sillenite-type Bi12TiO20 / vdW-DF3-opt2 / calculated least direct gap: 2.68 eV
Sc3CrO6 (space group R-3) / vdW-DF2 / energy of formation: -3.51 eV per atom
A15 Zr3Au (space group Pm-3n) / r²SCANh / energy of formation: -0.37 eV per atom
NaYTe4O10 (space group P42/nbc) / BEEF-vdW / energy of formation: -1.59 eV per atom
gamma-CuI (space group F-43m) / LAK (remark: without LO-TO splitting) / top optical phonon: 108 cm⁻¹ [experiment: highest zone-centre phonon = 133 cm⁻¹ (single crystal, 80 K, Raman)]
Ag2WO4 (silver tungstate) (space group Pnn2) / PBEsol (remark: the highest of several in any direction) / LO phonon at Γ: 870 cm⁻¹
kesterite-type copper zinc germanium sulfide / HSE06+D3 / energy of formation: -0.58 eV per atom
Tl4Ta2S11 (space group P-1) / r²SCANh / energy of formation: -0.70 eV per atom
marcasite-type osmium diantimonide / BEEF-vdW / energy of formation: 0.06 eV per atom [experiment: formation enthalpy = -22.2 kJ/mol (powder, high-temperature direct synthesis calorimetry)]
alamosite (lead metasilicate) / vdW-DF-cx / volume: 14.8 Å³ per atom [experiment: volume = 14.79 Å³/atom (diffraction)]
Cr2GaC (chromium gallium carbide) (space group P6_3/mmc) / MS2 / energy of formation: -0.07 eV per atom
SnF4 (space group I4/mmm) / vdW-DF3-opt2 / calculated least direct gap: 3.38 eV
K2Mn(SO4)2·2H2O (space group P-1) / PBE / energy of formation: -1.47 eV per atom [experiment: K2Mn(SO4)2(H2O)2 (phase not stated): formation enthalpy = -743.7 kcal/mol (298 K)]
rhombohedral perovskite praseodymium aluminate / HSE06+D3 (remark: 4f levels left out) / calculated least direct gap: 5.55 eV
tetragonal thallium indium ditelluride / HSE06 / lattice constant a: 8.648 Å / lattice constant c: 7.277 Å [experiment: a = 8.494 Å]
CuFeS2 (space group I-42d), on the r2SCAN structure / GLLB-SC / calculated least direct gap: 2.08 eV [experiment: CuFeS2 (I-42d): smallest direct gap = 0.76 eV (film, spectroscopic ellipsometry)]
Ni2TiSn (space group Fm-3m) / HSEsol / energy of formation: -0.56 eV per atom [experiment: formation enthalpy = -187 kJ/mol, or -0.485 eV/atom (298 K, direct reaction calorimetry)]
K2S (space group Fm-3m), on the r2SCAN+rVV10 structure / G₀W₀@PBE / calculated least direct gap: 4.29 eV
vacancy-ordered double perovskite Cs2TeBr6 (space group Fm-3m) / rVV10 / lattice constant a: 10.911 Å [experiment: a = 10.919 Å (cubic)]
α-tin selenide (space group Pnma) / HSE06+D3 / isotropic shear modulus: 28.3 GPa / isotropic Young's modulus: 69.2 GPa / isotropic Poisson's ratio: 0.223 / elastic constant C11: 87.5 GPa / elastic constant C12: 17.8 GPa / elastic constant C13: 21.0 GPa [experiment: shear modulus = 16 GPa (α), Young's modulus = 39 GPa (α), Poisson's ratio = 0.37 (ultrasonic pulse echo)]
NaIn(TeO3)2 (space group Pbca), on the r2SCAN structure / G₀W₀@r²SCAN / calculated least direct gap: 5.12 eV
CsGdHgSe3 (space group Cmcm), on the r2SCAN+rVV10 structure / r²SCANh / calculated least direct gap: 2.41 eV [experiment: band gap = 2.54 eV (orthorhombic, single crystal, (010) face)]
CrAs (chromium arsenide) (space group Pnma) / SCAN / elastic constant C33: 151 GPa / elastic constant C44: 106 GPa / elastic constant C66: 59.1 GPa
orthorhombic perovskite lanthanum gallate, on the r2SCAN structure / HISS / calculated least direct gap: 6.49 eV [experiment: band gap = 4.4 eV]
orthorhombic zinc monoantimonide / r²SCAN-L / energy of formation: -0.07 eV per atom [experiment: formation enthalpy = -3.5 kcal/mol, or -0.0759 eV/atom (298 K)]
1:2 ordered perovskite barium magnesium tantalate / revPBE / static permittivity: 40.3 [experiment: static permittivity = 25 (ceramic, at 10.5 GHz)]
Zr2InC MAX phase / rVV10 / bulk modulus: 117 GPa [experiment: bulk modulus = 127 GPa (MAX phase)]
HoPO4 (space group I41/amd) / r²SCAN+D4 / isotropic shear modulus: 71.4 GPa / isotropic Young's modulus: 187 GPa / isotropic Poisson's ratio: 0.309 / elastic constant C11: 310 GPa / elastic constant C12: 33.3 GPa / elastic constant C13: 106 GPa [experiment: Young's modulus = 170 GPa (polycrystal, 98% dense), Poisson's ratio = 0.299 (polycrystal, 98% dense)]
thortveitite-type manganese pyrophosphate / PBE+D3 (remark: D3 may have made this false) / electronic permittivity: 3.47
RbFeMo2O8 (rubidium iron molybdate) (space group P-3m1) / rVV10 / lattice constant a: 5.751 Å / lattice constant c: 7.359 Å [experiment: a = 5.69, c = 7.48 Å]
K2CuIn3Se6 (space group C2/c) / LAK / volume: 30.4 Å³ per atom [experiment: volume = 28.88 Å³/atom (293 K, diffraction)]
NaCl-type thulium monotelluride, 4f electrons in the valence / r²SCAN0 / calculated band gap: 1.38 eV [experiment: band gap = 0.35 eV]